First-principles data

| Compound | Space group | Case | Functional | Remark | Volume per atom [Å³/atom] | lab value |
|---|---|---|---|---|---|---|
| monoclinic Zr$_2$NiGeSi | C2/m | (001)-plane biaxial strain: +2.4% | r2SCAN meta-GGA | - | 17 | - |
| orthorhombic CaSnS$_2$ | Imma | - | DFT (PBEsol) | - | 23 | - |
| monoclinic Pb$_2$Hf$_2$ZrO$_8$ | C2/m | at a pressure of 5 GPa | DFT (PBEsol) | - | 15 | - |
| orthorhombic ordered Ba$_{0.5}$Sr$_{0.5}$ZrO$_3$ | Amm2 | (100)-plane biaxial strain: +2% | SevenNet-0+D3(BJ) (machine-learned potential) | - | 15 | - |
| cubic AgBC$_4$N$_4$ | P$\bar{4}$3m | uniaxial [001] strain of -1.6% | r2SCAN meta-GGA | - | 19 | - |
| trigonal W$_3$Co$_4$Ag | P3m1 | - | EAM (force field) | - | 14 | - |
| monoclinic C$_3$IN | P2$_1$/m | at a pressure of 3 GPa | PET-OMat-S+D3(BJ) (machine-learned potential) | - | 17 | - |
| In4PAsBiSb | Pm | - | r2SCAN meta-GGA | - | 32 | - |
| orthorhombic Li$_2$MgI$_4$ | Cmmm | - | DFT (PBEsol) | - | 29 | - |
| cubic Mn$_3$Pb | Pm$\bar{3}$m | - | PET-OMat-S (machine-learned potential) | not the ground state | 17 | - |
| monoclinic SnHg$_2$Zn$_3$Te$_6$ | C2 | - | DFT (PBEsol) | - | 25 | - |
| cubic Ba$_3$InO | Pm$\bar{3}$m | - | TM | - | 33 | - |
| tetragonal MnFePtNi | P4mm | at a pressure of 12 GPa | DFT (PBEsol) | not the ground state; doubtful: the cell's symmetry or starting geometry may have kept it from a lower structure | 12 | - |
| monoclinic ordered Mg$_{0.5}$Hg$_{0.25}$Zn$_{0.25}$S | Cm | (010)-plane biaxial strain: +1.5% | r2SCAN meta-GGA | - | 23 | - |
| triclinic C$_{11}$H$_{13}$ClN$_2$O | P$\bar{1}$ | uniaxial [100] strain of +0.5% | r²SCAN+D3(BJ) | - | 9 | unstrained C11H13ClN2O (P-1): volume 9.93 Å³/atom (296 K, diffraction) |
| Ni4AgPdSn8 | C2/m | -1% biaxial strain in the (001) plane | MACE-MPA-0 (machine-learned potential) | - | 20 | - |
| monoclinic C$_6$H$_8$N$_2$O$_2$ | P2$_1$/c | at a pressure of 3 GPa | HSE06+D3(BJ) | - | 7 | C6H8N2O2 (P21/c) at ambient pressure: volume 9.13 Å³/atom (100 K, diffraction) |
| trigonal Ru$_3$Ag$_2$Co$_7$ | P3m1 | - | DFT (PBEsol) | - | 12 | - |
| tetragonal Y$_2$Pd$_5$Si$_2$ | P4/mmm | - | r²SCAN+rVV10 | - | 17 | - |
| orthorhombic Cu$_2$PbSnSeTe$_3$ | Ama2 | - | DFT (PBEsol) | - | 30 | - |
| double perovskite Ba$_2$LuBiO$_6$ | - | - | r2SCAN meta-GGA | - | 16 | - |
| rhombohedral Sc$_4$AgMg$_2$In | R$\bar{3}$m | - | DFT (PBEsol) | - | 21 | - |
| monoclinic Ta$_2$Se$_3$ | P2$_1$/m | - | DFT (PBEsol) | - | 19 | - |
| PtTi4Al5 | P4/m | +2.4% uniaxial strain along [001] | SevenNet-l3i5 (machine-learned potential) | doubtful: it relaxed to a cell whose proportions differ from the given one's by over 8% | 16 | - |
| cubic KHgF$_3$ | Pm$\bar{3}$m | - | PET-MAD-S 1.6 (machine-learned potential) | - | 18 | KHgF3 (Cmmm): volume 17.15 Å³/atom (diffraction) |
| HfZrC2 | P3m1 | - | MACE-MPA-0 (machine-learned potential) | - | 13 | - |
| hexagonal LiAgC$_2$ | P$\bar{6}$m2 | - | optPBE-vdW | - | 17 | - |
| LiZn4As3 | R-3m | - | DFT (PBEsol) | - | 19 | - |
| rhombohedral ordered Ni$_3$Si$_{0.5}$Ge$_{0.5}$ | R$\bar{3}$m | uniaxial [0001] strain of +1.5% | r2SCAN meta-GGA | - | 11 | - |
| cubic Fr$_2$KInCl$_6$ | Fm$\bar{3}$m | - | r2SCAN meta-GGA | - | 33 | - |
| hexagonal Ti$_3$Cu$_4$SiGe | P$\bar{6}$ | - | r2SCAN meta-GGA | - | 14 | - |
| NpS2 | P4/nmm | - | HSE06 hybrid DFT | - | 21 | - |